Task: estimate the PBE+D3(BJ) result for orthorhombic BiTe4V in Pmn21 (at the lattice parameters of BiTaTe4).
Answer: density of states within about 0.4 eV of the Fermi energy 0.709 states/eV per atom, spin polarization around the Fermi energy 38.28 % and max. atomic spin moment ms 1.286 μ_B

Task: estimate the GGA-PBEsol result for trigonal CMoNNb in P3m1.
Answer: density of states within about 0.2 eV of the Fermi energy 0.386 states/eV per atom and avg. Fermi velocity vF 3.458 10⁵ m/s

Task: estimate the GGA-PBEsol result for tetragonal Fe2O5Sb in I41/amd.
Answer: computed bandgap energy 0.00 eV

Task: estimate the MACE-MPA-0 (machine-learned potential) result for orthorhombic Ba3O9Sn2Zr in Cmmm.
Answer: bulk modulus 136 GPa

Q: What does CHGNet 0.3.0 (machine-learned potential) give for Sn5S2Se3 in R-3m (-1% uniaxial strain along [100])?
A: The E_strain is 0.047 meV atom⁻¹ and the uniaxial stress (tension positive) is -0.049 GPa.

Q: What does GGA-PBEsol give for rock-salt CaTe in Fm-3m (uniaxially strained by +2% along [001])?
A: The cell volume per atom is 31.7 Å^3/atom.
Measurements on unstrained CaTe (Fm-3m) find a volume of 31.93 Å³/atom (diffraction).

Q: What does GW (G0W0 from PBE) give for ZrTiO4 in P4/mmm?
A: The computed bandgap energy is 2.68 eV.
Measurements on ZrTiO4 (alloy, Pbcn) find a band gap of 3.65 eV (diffuse reflectance at room temperature).

Q: What does GGA-PBEsol give for a sheet of HfPtSe4 (remark: without LO-TO splitting)?
A: The ω_max(Γ) is 231 1/cm.

Q: What does PET-MAD-S 1.6 (machine-learned potential) give for rhombohedral AlGa4N5 in R3m (remark: without LO-TO splitting)?
A: The ω_max(Γ) is 786 1/cm.

Task: estimate the PET-OMat-S (machine-learned potential) result for hexagonal CNa6Se in P-6m2.
Answer: formation energy 0.12 eV/atom

Task: estimate the GGA-PBEsol result for monoclinic Hf3N8Si3 in C2 (remark: doubtful).
Answer: hole effective mass (harmonic mean over directions) 1.330 m₀

Q: What does GGA-PBE give for monoclinic GeN8Si2Sn3 in Pm (uniaxially strained by -0.75% along [010])?
A: The lattice parameter along the a axis is 8.328 Å, the b is 3.180 Å, the cell length c is 8.361 Å, the mass per unit volume is 5.146 g/cm³, the mean nearest-neighbour (NN) spacing is 1.853 Å and the shortest N–X distance (X in the first shell) is 1.733 Å.